DFT results

Task: estimate the r²SCAN result for Cs<sub>2</sub>Mg<sub>2</sub>CoSb<sub>3</sub>O<sub>12</sub> (space group P-1, no. 2).
Answer: ΔE<sub>f</sub> -1.9 eV/atom

Q: What does r²SCAN give for FeSi<sub>16</sub>C<sub>15</sub> (space group Cm, no. 8)?
A: The ΔE<sub>f</sub> is -0.1 eV/atom.

Q: What does r²SCAN give for Y<sub>6</sub>ZrN<sub>6</sub>F<sub>2</sub> (space group R-3m, no. 166)?
A: The ΔE<sub>f</sub> is -2.4 eV/atom.

Task: estimate the r²SCAN result for LiBC (lithium borocarbide) (space group P4/mbm, no. 127).
Answer: ΔE<sub>f</sub> -0.1 eV/atom

Q: What does r²SCAN give for CsHf<sub>6</sub>Ta<sub>6</sub>Ge<sub>3</sub>C<sub>6</sub>Cl<sub>6</sub> (space group P-62m, no. 189)?
A: The ΔE<sub>f</sub> is -1.1 eV/atom.

Task: estimate the r²SCAN+U+rVV10 result for YCu2O4 (space group C2/c).
Answer: ΔE<sub>f</sub> -1.9 eV/atom

As measured, GeSe2 (P21/c) has a formation enthalpy of -102 kJ/mol, or -0.353 eV per atom (by combustion calorimetry in fluorine).
Task: estimate the HSE06+D3 result for GeSe2 (space group P42/nmc).
Answer: ΔE<sub>f</sub> -0.3 eV/atom

Q: What does r²SCANh give for LaAsS (space group Pnma, no. 62)?
A: The ΔE<sub>f</sub> is -2.0 eV/atom.

Q: What does GGA-PBEsol give for HgIn2SnP4 (space group I-4)?
A: The ΔE<sub>f</sub> is -0.1 eV/atom.

Task: estimate the HSE result for K<sub>3</sub>AgMg<sub>4</sub>(AsO<sub>4</sub>)<sub>4</sub>·4H<sub>2</sub>O (space group P1, no. 1).
Answer: ΔE<sub>f</sub> -1.7 eV/atom

Q: What does r²SCANh give for La8PdTa6TeO32 (space group P1)?
A: The ΔE<sub>f</sub> is -3.2 eV/atom.

Q: What does r²SCAN+rVV10 give for Zr<sub>3</sub>Te<sub>2</sub> (space group I4/mmm, no. 139)?
A: The ΔE<sub>f</sub> is -0.9 eV/atom.

Task: estimate the r²SCAN+rVV10 result for CaCdTe<sub>2</sub> (space group Pna2<sub>1</sub>, no. 33).
Answer: ΔE<sub>f</sub> -1.1 eV/atom

Task: estimate the r²SCAN result for Ta<sub>48</sub>AuGe<sub>15</sub> (space group P1, no. 1).
Answer: ΔE<sub>f</sub> -0.3 eV/atom

Q: What does r²SCAN give for Ti<sub>4</sub>B<sub>2</sub>O<sub>11</sub> (space group P2/c, no. 13)?
A: The ΔE<sub>f</sub> is -3.0 eV/atom.

Task: estimate the r²SCAN result for Ga<sub>2</sub>GeS (space group I-42d, no. 122).
Answer: ΔE<sub>f</sub> -0.4 eV/atom

Q: What does r²SCAN give for YSb<sub>5</sub>O<sub>14</sub> (space group P2<sub>1</sub>, no. 4)?
A: The ΔE<sub>f</sub> is -1.8 eV/atom.

Q: What does r²SCAN give for Li<sub>6</sub>Ba<sub>8</sub>Mg<sub>2</sub>NF<sub>23</sub> (space group Imm2, no. 44)?
A: The ΔE<sub>f</sub> is -3.6 eV/atom.

Task: estimate the r²SCAN+rVV10 result for RuIrSbTeS2 (space group P21).
Answer: ΔE<sub>f</sub> -0.5 eV/atom

Q: What does r²SCAN give for AuMo2N (space group P-3m1)?
A: The ΔE<sub>f</sub> is -0.2 eV/atom.

Task: estimate the r²SCAN+rVV10 result for KSrMnTaO<sub>6</sub> (space group F-43m, no. 216).
Answer: ΔE<sub>f</sub> -2.8 eV/atom

Task: estimate the r²SCAN result for BaAl<sub>2</sub>ZrO<sub>6</sub> (space group C2/c, no. 15).
Answer: ΔE<sub>f</sub> -3.4 eV/atom

Task: estimate the r²SCAN result for AgHF<sub>2</sub> (silver bifluoride) (space group Pa-3, no. 205).
Answer: ΔE<sub>f</sub> -1.4 eV/atom

Q: What does r²SCAN give for Gd<sub>8</sub>Si<sub>8</sub>O<sub>27</sub> (space group P1, no. 1)?
A: The ΔE<sub>f</sub> is -3.4 eV/atom.

Q: What does r²SCAN give for K<sub>2</sub>InIO<sub>6</sub> (space group Fm-3m, no. 225)?
A: The ΔE<sub>f</sub> is -1.3 eV/atom.

As measured, CaMoO4 (I41/a) has a formation enthalpy of -1544.6 kJ/mol, or -2.6681 eV/atom (298 K).
Q: What does r²SCAN give for CaMoO<sub>4</sub> (calcium molybdate) (space group I4<sub>1</sub>/amd, no. 141)?
A: The ΔE<sub>f</sub> is -2.7 eV/atom.

Q: What does r²SCAN+rVV10 give for NaBa<sub>4</sub>Sb<sub>3</sub> (space group Pnma, no. 62)?
A: The ΔE<sub>f</sub> is -1.2 eV/atom.

Task: estimate the r²SCAN result for Ba<sub>2</sub>VN<sub>3</sub> (space group Cmce, no. 64).
Answer: ΔE<sub>f</sub> -1.3 eV/atom

Q: What does r²SCAN give for Ta<sub>3</sub>Au<sub>2</sub>N<sub>2</sub> (space group P6<sub>3</sub>/mmc, no. 194)?
A: The ΔE<sub>f</sub> is -0.8 eV/atom.

Q: What does r²SCAN give for K<sub>2</sub>ZnS<sub>2</sub> (space group Ibam, no. 72)?
A: The ΔE<sub>f</sub> is -1.3 eV/atom.

Q: What does r²SCAN give for Na<sub>7</sub>Nb<sub>8</sub>O<sub>24</sub> (space group R3, no. 146)?
A: The ΔE<sub>f</sub> is -2.7 eV/atom.

Task: estimate the r²SCAN result for CsBa<sub>2</sub>Ac<sub>8</sub>Al<sub>7</sub>Ti<sub>2</sub>Ta<sub>2</sub>O<sub>34</sub> (space group P4/mmm, no. 123).
Answer: ΔE<sub>f</sub> -3.5 eV/atom